Simulation summary

| formula | space group | system | lab value | theory | result |
|---|---|---|---|---|---|
| Be4WN4 | R3m | - | - | the study of doping limits (r2SCAN, against HSE06's band edges) | E_pin(p-type) − E_VBM -0.06 eV; n-type doping limit below the conduction band minimum 1.49 eV |
| Ca3MgSi4O12 | Ia-3 | - | - | r2SCAN | magnetic moment 0.00 Bohr magnetons per atom |
| KNb3O8 | Cmcm | - | volume = 14.91 Å³/atom (diffraction) | r2SCAN | cell volume per atom 15.1 Å^3/atom |
| SrB5C2N2H3 | Cmc21 | - | - | r2SCAN | cell volume per atom 9.4 Å^3/atom |
| MgSi2O5 | Pbcn | - | - | r2SCAN | bulk modulus B 112 GPa |
| α-B6O | - | - | - | TASK | calculated direct–fundamental bandgap difference (TASK) 0.00 eV |
| Ti2GeSi | P21/m | - | - | r2SCAN | cell volume per atom 15.3 Å^3/atom |
| Mo3Li2Se4 | R-3 | - | - | r2SCAN | heat of formation -0.88 eV atom⁻¹ |
| Cr6Lu3LaO24 | P-1 | silver in an interstitial position | - | r2SCAN | Ag binding energy (one added atom) -0.54 eV; volume change on inserting one Ag atom -41.5 Å^3; Ag-induced change in net cell magnetic moment (one atom added) 1 μ_B |
| Be3Se2S | Cmc21 | - | - | r2SCAN+rVV10 | heat of formation -1.03 eV atom⁻¹ |
| geikielite (TiMgO3) | - | - | band gap = 3.7 eV (geikielite) | HSE06 | calculated electronic band gap 5.37 eV |
| Sr4Zr4O11 | Pm | - | - | r2SCAN | theoretical density 5.32 g/cc; energy relative to the most stable decomposition products 57 meV/atom; cohesive energy per atom 6.63 eV atom⁻¹ |
| BaSi3O7 | P21 | interstitial H | - | the study of a defect in DD-RSH-CAM (with r2SCAN's lattice and size correction) | EC − ED (DD-RSH-CAM) 2.73 eV; DD-RSH-CAM acceptor transition level of the defect relative to the valence band maximum 6.77 eV; DD-RSH-CAM depth of the defect's deepest level from the nearer band edge 2.73 eV; DD-RSH-CAM formation energy of H_i⁺ at the VBM referenced to H2 gas -4.82 eV |
| Pt2GeSi | Pmc21 | - | - | r2SCAN | bulk modulus B 169 GPa |
| LiCdAl3P4 | P-43m | - | - | r2SCAN | magnetic moment 0.00 Bohr magnetons per atom |
| Ag2SiSeS2 | Cmc21 | - | - | r2SCAN | shear modulus G 15 GPa; modulus of elasticity 40 GPa |
| Cu16Zn8ThGe7S32 | P-42m | - | - | r2SCAN | theoretical density 4.54 g/cc; energy relative to the most stable decomposition products 38 meV/atom; cohesive energy per atom 3.76 eV atom⁻¹ |
| Ti13Sc8C19 | P-3 | - | - | r2SCAN | heat of formation -0.74 eV atom⁻¹ |
| SnGa3Rh4 | P4/mmm | - | - | r2SCAN | cell volume per atom 14.4 Å^3/atom |
| (001)-oriented Re2Mo4SrSe8 surface | P-1 | - | - | r2SCAN | E_surf 0.46 J/m2 |
| MgLiOF | P-6m2 | - | - | r2SCAN | magnetic moment 0.00 Bohr magnetons per atom |
| Ac2PS | R-3m | - | - | r2SCAN | bulk modulus B 73 GPa |
| Nb2ZrS7 | P21/m | - | - | r2SCAN+rVV10 | cell volume per atom 20.7 Å^3/atom |
| K2TiSeS2 | C2/c | - | - | r2SCAN+rVV10 | cell volume per atom 27.9 Å^3/atom |
| In5AuSe8 | P-42m | - | - | the study of doping limits (r2SCAN+rVV10, against HSE06's band edges) | E_pin(p-type) − E_VBM 0.60 eV |
| Ru2Cr2La3SrO12 | P1 | - | - | r2SCAN | heat of formation -2.69 eV atom⁻¹ |
| MgBaPF | P4/nmm | - | - | HSE06 | heat of formation -2.21 eV atom⁻¹ |
| wulfenite (MoPbO4) | I41/a | (001) surface plane | - | r2SCAN | E_surf 0.32 J/m2 |
| CaGd4Bi4O13 | C2/m | - | - | r2SCAN | calculated electronic band gap 1.00 eV |
| CdAu7Pt4 | P3m1 | - | - | r2SCAN | bulk modulus B 183 GPa |
| Sc7B2N5H2 | R3m | - | - | r2SCAN | shear modulus G 152 GPa; modulus of elasticity 358 GPa |
| chalcopyrite MgSiP2 | I-42d | - | - | the study of doping limits (r2SCAN, against HSE06's band edges) | E_pin(p-type) − E_VBM 0.29 eV; n-type doping limit below the conduction band minimum -0.44 eV; doping limit (lesser of n-type and p-type) -0.44 eV |